WC run on (110)-oriented CsKSnCl₆ surface in F4̄3m, no. 216, 14.9 Å thick (remark: doubtful: it includes the strain energy of another functional's geometry) finished: E_surf = 0.07 J/m2
PBE run on Si finished: bulk modulus K = 88 GPa [measured: bulk modulus 98 GPa (cubic diamond, 298 K)]
r²SCAN+rVV10 run on Mg₅Au in R32, no. 155, neutral gold antisite on the magnesium site (next to 3 Au and 9 Mg), supercell size: 24 atoms, chemical potential limit: Mg-rich (remark: doubtful: it includes the strain energy of another functional's geometry) finished: energy of formation = 0.12 eV
PBE run on (110)-oriented rock-salt ScN surface in Fm3̄m, no. 225, 6.4 Å thick finished: computed lowest direct bandgap = 1.136 eV [measured: bulk ScN (rock-salt, Fm-3m): smallest direct gap 2.1 eV]
r²SCAN+D3(BJ) run on TiPBr in P3m1, no. 156, substitutional carbon impurity at the phosphorus site, 1 out of 9 finished: energy of substitution = 2.48 eV
r2SCAN run on GeSiN2O in Cm, (010) surface, 8.9 Å film finished: computed lowest direct bandgap = 2.525 eV
PBE run on Cd₂MgZnTe₄ in I4̄, no. 82 finished: mean atomic volume = 34.0 A^3/atom
r²SCAN+rVV10 run on Sb₂Se₃ in Pnma, no. 62, free-standing 2D crystal, 1 ML finished: ionization energy = 5.35 eV [measured: Sb2Se3 (orthorhombic, Pbnm setting, Pnma): ionisation energy 5.13 eV ((100) face, XPS valence band edge and secondary electron cut-off)]